First-principles data

Hf4ZrN5 (I4/m), +1.6% biaxial strain in the (001) plane; r2SCAN (remark: doubtful); elastic strain energy: 11.51 meV atom⁻¹
monoclinic Si5C7 (Cm, No. 8), biaxially strained by -1% in the (010) plane; LDA; density of states within about 0.4 eV of the Fermi energy: 0.092 states/eV per atom
1T-SnSe2 (P-3m1, No. 164), +2.25% [11-20] uniaxial strain, lateral dimensions fixed; PBE; calculated E_g: 0.22 eV [experiment: unstrained SnSe2 (P-3m1): band gap 1.02 eV]
Hf2ZrS6, nanosheet, +2% in-plane biaxial strain; PBEsol; hole effective mass (harmonic mean over directions): 0.249 m_e; average in-plane stress σ_2D (+ tensile, − compressive): 1.797 N/m
tetragonal ScInN2 (P4/mmm, No. 123); PBE; G_VRH: 111.4 GPa; VRH-averaged elastic modulus E: 276.4 GPa; stiffness matrix element C11: 354.1 GPa; stiffness matrix element C12: 67.01 GPa; stiffness matrix element C13: 120.0 GPa
tetragonal V4Ni4Si7 (I4/mmm, No. 139); PBE; formation energy per atom: -0.51 eV/atom
rhombohedral BiAsSe2Te (R3m, No. 160); PET-MAD-S 1.6+D3(BJ) (machine-learned potential); formation energy per atom: -0.25 eV/atom
AsSbSeTe2, nanosheet; HSE06 (remark: doubtful); valence band maximum below the vacuum level: 5.79 eV
NiCu2 (I4/mmm), +0.8% biaxial strain in the (001) plane; PET-MAD-S 1.6 (machine-learned potential); elastic strain energy: 0.657 meV atom⁻¹; average of the two in-plane principal stresses (tension taken as positive): 1.133 GPa
B1 ZnO; GW (G0W0@PBE); calculated minimum vertical band gap: 3.201 eV [experiment: ZnO (P63mc): band gap 3.2 eV (300 K)]
MnFeTiO5 (Cm); HSE06; magnetization M: 0.00 Bohr magnetons per atom
orthorhombic Fe2Sn (Cmmm, No. 65); PBEsol; atomic volume: 14.0 Å^3/atom [experiment: Fe2Sn (P63/mmc): volume 13.45 Å³/atom (diffraction)]
orthorhombic ThAu (Cmcm, No. 63), same cell size and shape as ThRh; r2SCAN; average nearest-neighbor distance: 2.844 Å; ⟨d_NN⟩ (Au site, 9-fold coordination): 3.008 Å
Rb4GaVF12 (P-3m1), -1.5% uniaxial strain along [0001]; PBEsol (remark: without LO-TO splitting); highest-frequency Γ mode without LO–TO splitting: 685 1/cm
monoclinic RbNaH2O2 (Pm, No. 6), biaxially strained by +1% in the (001) plane; PBE; out-of-plane strain ε_⊥ for the (001) orientation: -0.492 %
rhombohedral In7P2As5 (R3m, No. 160); PBE; atomic volume: 28.7 Å^3/atom
rhombohedral MgZnGaAl3O8 (R3m, No. 160); MACE-MPA-0 (machine-learned potential); atomic volume: 10.0 Å^3/atom
tetragonal Re2MoO9 (P4/mmm, No. 123); PBE; density of states within about 0.4 eV of the Fermi energy: 0.190 states/eV per atom
trigonal Te; PBEsol (remark: doubtful); G_VRH: 25.36 GPa; VRH-averaged elastic modulus E: 62.49 GPa; stiffness matrix element C11: 58.42 GPa; stiffness matrix element C12: 13.59 GPa; stiffness matrix element C13: 35.12 GPa; stiffness matrix element C33: 90.80 GPa [experiment: shear modulus 16.7 GPa (A8), Young's modulus 41 GPa, C11 32.7 GPa (trigonal, single crystal, constant electric field), C12 9 GPa (single crystal, 293 K, ultrasonic), C13 24.9 GPa (single crystal), C33 72.2 GPa (single crystal, 295 K, sound velocity)]
orthorhombic Eu2CrMnAs4 (Imm2, No. 44); PBE (remark: doubtful); density of states within about 0.2 eV of the Fermi energy: 0.912 states/eV per atom; spin polarization near E_F: 7.88 %
SnC3 (P-4m2); GW (G0W0@PBE); calculated minimum vertical band gap: 1.207 eV
B2 PbTe; r2SCAN+rVV10; calculated E_g: 0.00 eV [experiment: PbTe (cubic, Fm-3m): band gap 0.29 eV (300 K)]
Bi4Sb2Te9, sheet, +0.5% biaxial strain in its plane; PBE+D3 (remark: doubtful); valence band maximum below the vacuum level: 5.18 eV
double perovskite Ba2NiMoO6 (Fm-3m, No. 225), P = 4 GPa; HSE06; calculated E_g: 3.21 eV